DFT results

With rigid-ion Morse (force field), we obtain for cubic zirconium(IV) silicate (ZrSiO4) (No. 216) a Hill-averaged shear modulus GH of 18.09 GPa, an E_Hill of 51.37 GPa, a C11 of 118.1 GPa, a C12 of 100.3 GPa and a C44 of 28.97 GPa. As measured, ZrSiO4 (zircon, I41/amd) has a shear modulus of 108.92 GPa (single crystal, 298 K, Hill average from single-crystal elastic constants, ultrasonic pulse) and a Young's modulus of 230 GPa (298 K, approximate).
With CHGNet 0.3.0 (machine-learned potential), we obtain for Co (Fm-3m) a Hill-averaged shear modulus GH of 45.80 GPa, an E_Hill of 122.0 GPa, a C11 of 146.2 GPa, a C12 of 108.3 GPa, a C44 of 81.53 GPa and a ν_VRH of 0.332. In experiments on Co (Fm-3m), the Young's modulus is 199.7 GPa (β (fcc), 298 K), the C11 is 225 GPa (298 K), the C12 is 160 GPa (298 K), the C44 is 92 GPa (298 K) and the Poisson's ratio is 0.337 (β (fcc), 298 K). In experiments on Co (P63/mmc), the shear modulus is 78.5 GPa (298 K).
Calculations on rhombohedral HfNbSi2 (No. 166) with PET-OMat-S (machine-learned potential) yield a Hill-averaged shear modulus GH of 39.52 GPa, an E_Hill of 107.7 GPa, a C11 of 189.3 GPa, a C12 of 87.85 GPa, a C13 of 114.2 GPa and a C33 of 160.0 GPa.
With rigid-ion Morse (force field), we obtain for MgCoO2 (Pmn21) (remark: not the ground state) a Hill-averaged shear modulus GH of 31.43 GPa and an E_Hill of 86.55 GPa.
Calculations on FeSi-type ruthenium monosilicide with DFT (PBE) yield a Hill-averaged shear modulus GH of 100.6 GPa, an E_Hill of 259.8 GPa, a C11 of 293.6 GPa, a C12 of 164.5 GPa and a C44 of 135.4 GPa.
Calculations on hexagonal zinc telluride (No. 186) with MACE-MPA-0 (machine-learned potential) yield a Hill-averaged shear modulus GH of 20.79 GPa, an E_Hill of 54.32 GPa, a C11 of 76.68 GPa, a C12 of 36.89 GPa, a C13 of 26.41 GPa and a C33 of 88.12 GPa. Experimentally, ZnTe (F-43m) has a shear modulus of 23.4 GPa and a Young's modulus of 61.1 GPa.
Calculations on SiGe (P63/mmc) with SevenNet-l3i5 (machine-learned potential) yield a Hill-averaged shear modulus GH of 22.36 GPa, an E_Hill of 61.84 GPa and a ΔE relative to P3m1 of 247.1 meV atom⁻¹.
With DFT (PBEsol), we obtain for rhombohedral Sr2BN2I (No. 166) a Hill-averaged shear modulus GH of 16.22 GPa, an E_Hill of 43.59 GPa, a C11 of 80.49 GPa, a C12 of 36.43 GPa and a C13 of 28.20 GPa.
Calculations on hexagonal PdPt5 (No. 187) with EAM (force field) yield a Hill-averaged shear modulus GH of 60.85 GPa, an E_Hill of 169.4 GPa, a C11 of 384.9 GPa, a C12 of 242.3 GPa, a C13 of 193.3 GPa and a C33 of 347.7 GPa.
With MACE-MPA-0+D3(BJ) (machine-learned potential), we obtain for trigonal InGa3TeSe3 (No. 156) a Hill-averaged shear modulus GH of 17.35 GPa, an E_Hill of 43.92 GPa, a C11 of 68.74 GPa, a C12 of 22.38 GPa, a C13 of 13.64 GPa and a C33 of 50.27 GPa.
With PET-OMat-S (machine-learned potential), we obtain for tetragonal Cs5Cd2As3 (No. 139) a Hill-averaged shear modulus GH of 7.66 GPa, an E_Hill of 20.08 GPa, a C11 of 23.49 GPa, a C12 of 17.26 GPa, a C13 of 11.07 GPa and a C33 of 33.51 GPa.
With rigid-ion Morse (force field), we obtain for rutile (titanium(IV) oxide) a Hill-averaged shear modulus GH of 131.7 GPa, an E_Hill of 331.0 GPa, a C11 of 348.0 GPa, a C12 of 160.4 GPa, a C13 of 144.8 GPa and a C33 of 456.6 GPa. In the lab, it shows a shear modulus of 112.4 GPa (rutile, ultrasonic), a Young's modulus of 290 GPa (rutile), a C11 of 270.1 GPa (rutile), a C12 of 176 GPa (rutile, single crystal, 293 K), a C13 of 150 GPa (rutile) and a C33 of 484 GPa (rutile, single crystal, 293 K).
With MACE-MPA-0 (machine-learned potential), we obtain for NiAuSn8 (C222) a Hill-averaged shear modulus GH of 13.43 GPa, an E_Hill of 37.17 GPa, a ν_VRH of 0.384, a vL (polycrystal) of 2.970 km/s, a transverse wave speed cT in a polycrystalline solid of 1.288 km/s and a θD^el of 148.7 K.
Calculations on rhombohedral Ga5AlN6 (No. 146) with GFN1-xTB (tight binding) yield a Hill-averaged shear modulus GH of 52.00 GPa, an E_Hill of 132.5 GPa, a C11 of 174.4 GPa, a C12 of 64.79 GPa, a C13 of 50.31 GPa and a C33 of 198.9 GPa.
With MACE-MPA-0 (machine-learned potential), we obtain for C15 ThRu2 a Hill-averaged shear modulus GH of 12.66 GPa, an E_Hill of 37.10 GPa, a C11 of 193.6 GPa, a C12 of 168.3 GPa, a C44 of 12.67 GPa and a ν_VRH of 0.465.
With r2SCAN meta-GGA, we obtain for scheelite hafnium germanate a Hill-averaged shear modulus GH of 104.6 GPa, an E_Hill of 273.7 GPa, a C11 of 443.2 GPa, a C12 of 183.0 GPa and a C13 of 144.4 GPa.
With GFN1-xTB (tight binding), we obtain for tetragonal SnCSi14 (No. 111) a Hill-averaged shear modulus GH of 46.81 GPa, an E_Hill of 120.5 GPa, a C11 of 140.2 GPa, a C12 of 70.91 GPa, a C13 of 72.23 GPa and a C33 of 136.9 GPa.
With r2SCAN meta-GGA, we obtain for zinc-blende cadmium(II) telluride (No. 216) a Hill-averaged shear modulus GH of 14.43 GPa, an E_Hill of 38.74 GPa, a C11 of 52.49 GPa, a C12 of 35.29 GPa and a C44 of 20.41 GPa. In the lab, it shows a shear modulus of 14.2 GPa, a Young's modulus of 36.52 GPa (cubic), a C11 of 55.7 GPa (zincblende, 77 K), a C12 of 36.1 GPa and a C44 of 19.6 GPa (zincblende, 77 K).
With DFT-LDA, we obtain for geikielite (magnesium titanium trioxide) (No. 148) a Hill-averaged shear modulus GH of 94.98 GPa, an E_Hill of 243.8 GPa, a C11 of 351.4 GPa, a C12 of 156.4 GPa and a C13 of 102.1 GPa.
Calculations on Heusler Ni2MgIn (Fm-3m) with MACE-MPA-0 (machine-learned potential) yield a Hill-averaged shear modulus GH of 42.64 GPa, an E_Hill of 112.8 GPa, a C11 of 130.1 GPa, a C12 of 94.47 GPa, a C44 of 75.51 GPa and a ν_VRH of 0.323.
Calculations on monoclinic YInAl2N4 (No. 10) with PET-OMAD-S (machine-learned potential) yield a Hill-averaged shear modulus GH of 121.7 GPa, an E_Hill of 302.0 GPa, a ν_VRH of 0.240, a vL (polycrystal) of 7.685 km/s, a transverse wave speed cT in a polycrystalline solid of 4.493 km/s and a θD^el of 671.1 K.
With DFT-LDA, we obtain for wurtzite beryllium selenide a Hill-averaged shear modulus GH of 58.07 GPa, an E_Hill of 141.9 GPa, a C11 of 166.8 GPa, a C12 of 49.63 GPa and a C13 of 34.03 GPa.
Calculations on orthorhombic NaBiTe2 (No. 43) with MACE-MPA-0 (machine-learned potential) yield a Hill-averaged shear modulus GH of 11.60 GPa, an E_Hill of 28.52 GPa, a ΔE relative to P4/mmm of -75.04 meV atom⁻¹, a ν_VRH of 0.229, a vL (polycrystal) of 2.367 km/s and a transverse wave speed cT in a polycrystalline solid of 1.403 km/s.
With PET-OMat-S (machine-learned potential), we obtain for monoclinic Cu2CoSnTe4 (No. 5) a Hill-averaged shear modulus GH of 16.03 GPa, an E_Hill of 42.70 GPa, a Γ-point frequency of the computational cell's topmost phonon branch of 209.2 1/cm, a ν_VRH of 0.332, a vL (polycrystal) of 3.261 km/s and a transverse wave speed cT in a polycrystalline solid of 1.635 km/s.
Calculations on rhombohedral GeSi3 (No. 166) with GFN1-xTB (tight binding) yield a Hill-averaged shear modulus GH of 42.90 GPa, an E_Hill of 109.5 GPa, a C11 of 143.8 GPa, a C12 of 53.85 GPa, a C13 of 46.47 GPa and a C33 of 151.7 GPa.
Calculations on Na2CoGaO4 (C2/m) with DFT (PBEsol) yield a Hill-averaged shear modulus GH of 86.62 GPa, an E_Hill of 214.5 GPa, a ν_VRH of 0.238, a vL (polycrystal) of 7.056 km/s and a transverse wave speed cT in a polycrystalline solid of 4.135 km/s.
With PET-OMAD-S+D3(BJ) (machine-learned potential), we obtain for trigonal Mg2CdZnTe4 (No. 156) a Hill-averaged shear modulus GH of 12.80 GPa, an E_Hill of 34.92 GPa, a C11 of 60.59 GPa, a C12 of 36.51 GPa, a C13 of 29.19 GPa and a C33 of 73.59 GPa.
Calculations on rhombohedral Mg2CdZn2S5 (No. 160) with MACE-MPA-0 (machine-learned potential) yield a Hill-averaged shear modulus GH of 21.62 GPa, an E_Hill of 57.78 GPa, a C11 of 94.15 GPa, a C12 of 43.07 GPa, a C13 of 37.30 GPa and a C33 of 106.7 GPa.
Calculations on tetragonal Ba3CaAs2O (No. 123) with MACE-MPA-0 (machine-learned potential) yield a Hill-averaged shear modulus GH of 10.94 GPa, an E_Hill of 29.01 GPa, a C11 of 40.91 GPa, a C12 of 16.32 GPa, a C13 of 13.93 GPa and a C33 of 93.69 GPa.
With GFN1-xTB (tight binding), we obtain for tetragonal Al4PAs3 (No. 121) a Hill-averaged shear modulus GH of 30.72 GPa, an E_Hill of 80.15 GPa, a C11 of 94.74 GPa, a C12 of 55.17 GPa, a C13 of 55.51 GPa and a C33 of 93.70 GPa.
With PET-OMAD-S (machine-learned potential), we obtain for wurtzite magnesium telluride (No. 186) a Hill-averaged shear modulus GH of 11.52 GPa, an E_Hill of 31.25 GPa, a C11 of 52.14 GPa, a C12 of 30.96 GPa, a C13 of 25.07 GPa and a C33 of 59.83 GPa.
Calculations on orthorhombic ScNbSn4 (No. 22) with PET-OMAD-S (machine-learned potential) yield a Hill-averaged shear modulus GH of 49.30 GPa and an E_Hill of 125.3 GPa.